{"formula": "Ta2ScLuSe8", "sg": "Cm", "xc": "GGA-PBE", "V/N [Å³ per atom]": 27.6}
{"formula": "AlGaIn4N6", "sg": "P3m1", "xc": "DFT-LDA", "V/N [Å³ per atom]": 13.6}
{"formula": "Al4Pt", "sg": "Ccce", "xc": "GGA-PBE", "V/N [Å³ per atom]": 17.9}
{"formula": "TiSnPb2O6", "sg": "R3m", "case": "(0001) biaxial strain, ε = -1%", "xc": "PET-OMAD-S (machine-learned potential)", "V/N [Å³ per atom]": 12.8}
{"formula": "NbTi3N4", "sg": "R-3m", "xc": "PET-OMat-S (machine-learned potential)", "V/N [Å³ per atom]": 10.0}
{"formula": "AgO4I", "sg": "I-42m", "case": "+0.8% biaxial strain in the (001) plane", "experiment": "unstrained AgO4I (I41/a): volume = 14.51 Å³/atom (diffraction)", "xc": "PBE+D3", "V/N [Å³ per atom]": 16.8}
{"formula": "ZnMgSSe", "sg": "P3m1", "case": "under uniaxial strain of -0.8% in the [0001] direction", "xc": "vdW-DF-C09", "V/N [Å³ per atom]": 22.5}
{"formula": "Sn2NiPdAg4", "sg": "Pm", "xc": "GGA-PBEsol", "V/N [Å³ per atom]": 16.6}
{"formula": "ordered Sn0.5Ge0.5", "sg": "P63mc", "xc": "GFN1-xTB (tight binding)", "V/N [Å³ per atom]": 28.3}
{"formula": "TiSrO3", "sg": "P4mm", "experiment": "TiSrO3 (Pm-3m): volume = 11.91 Å³/atom (diffraction)", "xc": "PET-MAD-S 1.6 (machine-learned potential)", "V/N [Å³ per atom]": 11.9}
{"formula": "Nb5HfCN5", "sg": "P3m1", "case": "at 8 gigapascals", "xc": "GGA-PBEsol", "V/N [Å³ per atom]": 10.5}
{"formula": "Sn", "sg": "Fd-3m", "case": "at 8 GPa", "experiment": "Sn (Fd-3m) at ambient pressure: volume = 34.19 Å³/atom (diffraction)", "xc": "PBE+D3(BJ)", "V/N [Å³ per atom]": 30.8}
{"formula": "CrW3O12", "sg": "Pmmm", "xc": "GGA-PBEsol", "V/N [Å³ per atom]": 13.1}
{"formula": "Al2PAs", "sg": "R-3m", "case": "+2% biaxial strain in the (0001) plane", "xc": "MACE-MPA-0 (machine-learned potential)", "V/N [Å³ per atom]": 17.6}
{"formula": "ordered Ga0.75Al0.25As", "sg": "R3m", "xc": "GGA-PBEsol", "V/N [Å³ per atom]": 22.8}
{"formula": "m-HfO2", "case": "under uniaxial strain of +2.4% in the [010] direction", "experiment": "unstrained HfO2 (P21/c): volume = 11.53 Å³/atom (diffraction)", "xc": "PET-MAD-S 1.6 (machine-learned potential)", "V/N [Å³ per atom]": 11.6}
{"formula": "NiPtCoFe", "sg": "Pmmm", "case": "(010) biaxial strain, ε = -2.4%", "xc": "GGA-PBEsol", "V/N [Å³ per atom]": 11.7}
{"formula": "Ti3Zr4HfSi8", "sg": "Pm", "case": "(001) biaxial strain, ε = +0.75%", "xc": "PET-MAD-S 1.6 (machine-learned potential)", "V/N [Å³ per atom]": 16.7}
{"formula": "FeTaP", "sg": "Pnma", "xc": "GGA-PBE", "V/N [Å³ per atom]": 12.7}
{"formula": "ZnPbSSe", "sg": "P4/mmm", "xc": "GGA-PBEsol", "V/N [Å³ per atom]": 22.3}
{"formula": "beta-Y2Si2O7", "sg": "C2/m", "case": "(100) biaxial strain, ε = +1.6%", "experiment": "unstrained Y2Si2O7 (C2/m): volume = 12.91 Å³/atom (100 K, diffraction)", "xc": "GGA-PBE", "V/N [Å³ per atom]": 13.6}
{"formula": "ordered AlP0.6As0.4", "sg": "I-4m2", "case": "(110) biaxial strain, ε = -0.75%", "xc": "GFN1-xTB (tight binding)", "V/N [Å³ per atom]": 21.3}
{"formula": "Na3AgO", "sg": "Pm-3m", "xc": "DFT-LDA", "V/N [Å³ per atom]": 18.1}
{"formula": "ordered CsCl0.5Br0.5", "sg": "P4mm", "case": "(001) biaxial strain, ε = -1.5%", "xc": "GGA-PBE", "V/N [Å³ per atom]": 38.7}
{"formula": "CuGaS2", "sg": "P4/mmm", "case": "+2% uniaxial strain along [001]", "experiment": "unstrained CuGaS2 (I-42d): volume = 18.72 Å³/atom (diffraction)", "xc": "CHGNet 0.3.0 (machine-learned potential)", "V/N [Å³ per atom]": 16.6}
{"formula": "Au2RbKO4", "sg": "Amm2", "case": "(001) biaxial strain, ε = -2%", "xc": "PBE+D3", "remark": "doubtful: it relaxed to a cell whose proportions differ from the given one's by over 8%", "V/N [Å³ per atom]": 19.4}
{"formula": "AlGa2InO6", "sg": "Cm", "case": "(010) biaxial strain, ε = -1.5%", "xc": "GGA-PBEsol", "V/N [Å³ per atom]": 10.9}
{"formula": "GeSiC", "sg": "P3m1", "xc": "WC", "V/N [Å³ per atom]": 14.0}
{"formula": "ilmenite-type ZnSiO3", "experiment": "ZnSiO3 (C2/c): volume = 11.05 Å³/atom (diffraction)", "xc": "PET-MAD-S 1.6 (machine-learned potential)", "V/N [Å³ per atom]": 8.9}
{"formula": "Bi2O3", "sg": "Fd-3m", "experiment": "Bi2O3 (P-421c): volume = 16.88 Å³/atom (diffraction)", "xc": "MACE-MPA-0+D3(BJ) (machine-learned potential)", "V/N [Å³ per atom]": 17.7}
{"formula": "WNbSe2Te2", "sg": "P3m1", "case": "(0001) biaxial strain, ε = -1%", "xc": "DFT-LDA", "V/N [Å³ per atom]": 22.0}
{"formula": "Na3V6N11", "sg": "P4bm", "xc": "r2SCAN+D3(BJ)", "V/N [Å³ per atom]": 13.6}